Computed values

[r2SCAN] Ti8Sn2Sb (C2/m): number of electrons in occupied 3d states per Ti atom = 3.0, titanium 3d band centre (filled states only, Fermi level at zero) = -1.35 eV, number of electrons in occupied 5s states per Sn atom = 1.4, tin 5s band centre (filled states only, Fermi level at zero) = -8.20 eV, number of electrons in occupied 5p states per Sn atom = 3.2, tin 5p band centre (filled states only, Fermi level at zero) = -3.10 eV
[HSE06] double perovskite Ca2FeOsO6 (P21/c): calculated E_g = 2.23 eV [expt.: band gap = 1.2 eV]